Simulation summary

When the (110) surface of Sc4RhPd3 (space group P4/mmm) (11.3 Å film) is calculated with DFT (LDA) (remark: doubtful: it includes the strain energy of another functional's geometry), the surface energy σ is 1.63 J m⁻². We ran DFT-HSE06 on ZnAu2GeS4 (space group Pmn2_1) and found that its calculated VBM–CBM gap is 1.93 eV. We ran DFT-r2SCAN on SrLaRu2Ge2 (space group P4mm) and found that its density of electronic states g(E) within roughly 0.4 eV on either side of the Fermi level is 0.607 states/eV per atom. We ran MVS on the (110) surface of SrMgLaIn (space group P4mm) (5.6 Å film) and found that its calculated VBM–CBM gap is 0.00 eV. When Pb4SnSe5 (space group C2/m) is calculated with DFT-HSE06, the calculated Eg^dir is 0.517 eV. When the (11-20) surface of AuCuSn2 (space group R-3) (3.7 Å film) is calculated with DFT-PBEsol, the density of electronic states g(E) within roughly 0.2 eV on either side of the Fermi level is 0.596 states/eV per atom. When alpha-UO3 (space group P-3m1) is calculated with DD-r2SCANH, the calculated width of the largest electronic gap close to EF is 2.899 eV and the calculated energy gap between occupied and unoccupied states is 2.899 eV. Experiment gives UO3 (P-3m1) a band gap of 2.26 eV (film, UV-vis spectroscopy). When a neutral zinc monovacancy (site 3 of 3) in Zn5Pt6Zr (space group C2/m) (36-atom simulation cell, with respect to the elemental phases) is calculated with DFT-PBEsol (remark: doubtful), the energy of formation is 1.65 eV. When Pt5Al (space group C2/m) is calculated with BEEF-vdW, the density of electronic states g(E) within roughly 0.4 eV on either side of the Fermi level is 0.784 states/eV per atom. We ran BEEF-vdW on inverse trirutile WCr2O6 (remark: not the ground state) and found that its highest spin moment of any atom is 2.773 Bohr magnetons. In the lab, it shows an ordered moment of 2.14 μB (for Cr, 4.2 K). When In2Pd (space group Fm-3m) is calculated with DFT-HSE06 (remark: doubtful: it includes the strain energy of another functional's geometry), the heat of formation is -0.54 eV/atom. We ran DFT-HSE06 on a neutral indium monovacancy (site 4 of 4) in Al2In4P3As3 (space group Pmm2) (24-atom simulation cell, with respect to the elemental phases) (remark: doubtful: it includes the strain energy of another functional's geometry) and found that its energy of formation is 3.28 eV.